DFT results

Within SG4, orthorhombic La3Ag2NiGa2Sn in Imm2, no. 44 is found to have an electronic DOS in a window of about ±0.4 eV centered on the Fermi energy of 0.695 states/eV per atom. Within r2SCAN meta-GGA, SiCoGe in Pnma is found to have a unit-cell parameter a of 7.042 Å, a b lattice parameter of 3.774 Å, a cell parameter along the c axis of 6.321 Å, a calculated density of 6.312 g cm⁻³ and an average nearest-neighbor distance of 2.307 Å. RbMnBiCl6 in P312 was studied in r2SCAN0, where its computed band gap Eg equals 5.72 eV. Within mBJ, rhombohedral Zn5S3Se2 in R3m, no. 160 (-1.5% uniaxial strain along [0001]) is found to have an average electron effective mass of 0.24 mₑ. tetragonal TiRhCu2 in I4/mmm, no. 139 was studied in MACE-MPA-0 (machine-learned potential), where its isotropic shear modulus μ (Hill approximation) equals 69.97 GPa, its aggregate Young's modulus Y (VRH) equals 186.9 GPa, its elastic stiffness coefficient c11 equals 248.1 GPa, its elastic stiffness coefficient c12 equals 200.0 GPa, its elastic stiffness coefficient c13 equals 138.8 GPa and its elastic stiffness coefficient c33 equals 256.6 GPa. Within DFT (PBEsol), orthorhombic Ba3MoN3 in Cmcm, no. 63 is found to have a cell volume per atom of 21.5 Å³/atom. monoclinic AgCd2GaO4 in C2, no. 5 was studied in BLYP (remark: doubtful: it includes the strain energy of another functional's geometry), where its energy relative to the I-42m ordering equals 17.19 meV per atom. In the lab, unstrained Cs2PtCl6 (Fm-3m) shows a volume of 29.35 Å³/atom (diffraction). vacancy-ordered double perovskite Cs2PtCl6 in Fm-3m, no. 225 (+0.8% uniaxial strain along [110]) was studied in DFT (PBEsol), where its cell volume per atom equals 29.6 Å³/atom. Within DFT (PBEsol), hexagonal Li2NbVS4 in P-6m2, no. 187 is found to have a unit-cell parameter a of 3.268 Å, a cell parameter along the c axis of 12.69 Å, a calculated density of 4.045 g cm⁻³ and an average nearest-neighbor distance of 2.440 Å. tetragonal In4GeBi2Te in I-42m, no. 121 was studied in DFT-LDA, where its cell volume per atom equals 34.2 Å³/atom. trigonal Ag2CoAl3 in P3m1, no. 156 was studied in WC (remark: doubtful), where its electronic DOS in a window of about ±0.2 eV centered on the Fermi energy equals 0.545 states/eV per atom. trigonal SrZn2Sb2 in P-3m1, no. 164 was studied in r2SCAN+rVV10, where its electronic DOS in a window of about ±0.2 eV centered on the Fermi energy equals 0.023 states/eV per atom. Within SCAN, HfSnS2Te2 in Imma (remark: doubtful: it includes the strain energy of another functional's geometry) is found to have a formation energy of -0.67 eV atom⁻¹. LaAlC in Cmcm was studied in r2SCAN+SOC, where its electronic DOS in a window of about ±0.2 eV centered on the Fermi energy equals 0.170 states/eV per atom. rhombohedral LaHgSbS in R-3m, no. 166 (-3.6% biaxial strain in the (0001) plane, other dimensions held) was studied in r2SCAN meta-GGA, where its average nearest-neighbor distance equals 2.781 Å, its shortest center-to-vertex distance in the S coordination polyhedron equals 2.770 Å and its longest S bond length in the first coordination shell equals 2.905 Å. AlBN2 in P3m1 (+0.75% biaxial strain in the (0001) plane) was studied in PBE0, where its computed band gap Eg equals 6.34 eV. rhombohedral SnZnGe2O6 in R3, no. 146 (R3 order with 29% unlike pairs) was studied in SevenNet-l3i5 (machine-learned potential), where its ω_max(Γ) of the simulation cell equals 658.1 cm^-1 and its E − E(R3 order, 100% unlike pairs) equals -38.09 meV per atom. Gd2CoAl4Sn2 in I4/mmm was studied in DFT (PBEsol), where its cell volume per atom equals 20.1 Å³/atom. Within r2SCAN meta-GGA, LiMgLa2Ru2Si4 in C222 (+3% biaxial strain in the (001) plane) is found to have a cell volume per atom of 19.1 Å³/atom. tetragonal MnGa2 in P4/mmm, no. 123 was studied in r2SCAN meta-GGA, where its compression modulus equals 92 GPa. Within TASK, rhombohedral PbZn5S4Te2 in R3, no. 146 is found to have a median optical transition energy of 6.425 eV. Within PET-OMAD-S (machine-learned potential), monoclinic TiTa2Nb4 in C2/m, no. 12 is found to have a lowest ω_opt(Γ) (< 0 if imaginary) of 77.47 cm^-1. tetragonal Ca2TcO4 in I4/mmm, no. 139 was studied in DFT (PBEsol), where its electronic DOS in a window of about ±0.2 eV centered on the Fermi energy equals 0.288 states/eV per atom. Within WC, orthorhombic In2AlGaP2As2 in Cmm2, no. 35 (remark: doubtful: it includes the strain energy of another functional's geometry) is found to have an energy relative to the P2 ordering of 0.062 meV per atom. tetragonal Rb2SBr4 in I4/mmm, no. 139 was studied in DFT (PBEsol) (remark: doubtful: two programs disagree under PBEsol), where its hole effective mass mh* harmonically averaged over directions equals 5.733 mₑ. Within DFT (PBEsol), tetragonal CsK2MnSe4 in I-42m, no. 121 (spins up-up-down) is found to have a net spin moment of 0.08 μ_B/atom. rhombohedral MgHgSn2O6 in R3, no. 146 was studied in r2SCAN meta-GGA, where its average electron effective mass equals 0.23 mₑ. Within PET-OMat-S (machine-learned potential), WMn2InB4 in Pmmm is found to have a compression modulus of 172 GPa. CoNiAl12 in P-1 was studied in LAK, where its electronic DOS in a window of about ±0.4 eV centered on the Fermi energy equals 0.380 states/eV per atom. Within DFT-LDA, cubic NbMnRuGa in F-43m, no. 216 (-3% biaxial strain in the (001) plane) is found to have an electronic DOS in a window of about ±0.2 eV centered on the Fermi energy of 0.950 states/eV per atom, a mean carrier speed at the Fermi energy of 2.356 10⁵ m/s, a spin polarisation near the Fermi level of -47.67 %, a highest spin magnetic moment among all atomic sites of 0.594 μB, a MAE per atom (> 0 for easy axis) of -0.001 meV per atom and a K_MCA (> 0 for an easy axis) of -0.011 MJ/m³. LiPd2Sb in Fm-3m was studied in HSE06 hybrid DFT, where its compression modulus equals 119 GPa. Within MACE-MPA-0 (machine-learned potential), hexagonal NbMnIn in P63/mmc, no. 194 is found to have a cell volume per atom of 17.7 Å³/atom.